With r²SCAN, we obtain for KReO4(CO2) (space group I-4) a crystal density of 2.47 g/cm3, a ΔE vs. competing phases of 61 meV/atom and an E_coh of 5.39 eV/atom.
With the Wannier-Mott model (on r²SCAN's masses and permittivity), we obtain for monoclinic Cd2 O6 Te1 Zn1 (space group P21/c) (remark: by the Wannier-Mott model) a theoretical Eb of the optical-gap exciton of 0.14 eV.
With r²SCAN, we obtain for tetragonal ordered Zr0.5Ti1.5As (space group I4mm) a ħω_p (r²SCAN) of 3.51 eV, a r2SCAN resistivity of a square wire of width 8 nm at 300 K of 33.8 μΩ cm, a phonon-limited resistivity at 77 K from the Ziman formula (r2SCAN) of 2.56 μΩ cm, a phonon-limited (1/ρ)(dρ/dT) at T = 300 K from r2SCAN of 0.388 % per K, a r2SCAN Drude scattering time τ at 300 K of 16.8 fs and a ratio of the largest to the smallest principal resistivity of 3.50.
Calculations on Mg4Pt4Ga (space group I4/mmm) (wavelength: 633, thickness: 10) with PBE, for the best-conducting or the mean polarisation yield an energy ħω_pl of the lowest plasma resonance (highest-conductivity or mean polarisation) of 16.45 eV.
Calculations on cubic Cs2 F6 In1 Tl1 (space group Fm-3m) with HSE (remark: without LO-TO splitting) yield a highest-frequency Γ mode without LO–TO splitting of 491 cm⁻¹.
With r²SCAN, we obtain for A15 Nb3Pb an enthalpy of formation of 0.04 eV/atom. Experimentally, it has a formation enthalpy of -41.6 kJ/mol (high-temperature direct synthesis calorimetry).
Calculations on orthorhombic H2 Ni1 Pd1 (space group Fdd2) with r²SCAN yield an enthalpy of formation of 0.01 eV/atom.
Calculations on monoclinic Bi1 Br2 Cl1 (space group C2/m) with HSE yield a theoretical direct gap Eg^dir of 3.74 eV.